* C28H16N2 in C2/c, no. 15, at p = 6 GPa: rVV10 (remark: doubtful: the cell isn't fully relaxed) volume 8.1 Å³/atom [measured: C28H16N2 (C2/c) at ambient pressure: volume 10.38 Å³/atom (190 K, diffraction)]
* Ag2CoAl3 in P4/mmm, no. 123: WC volume 14.4 Å³/atom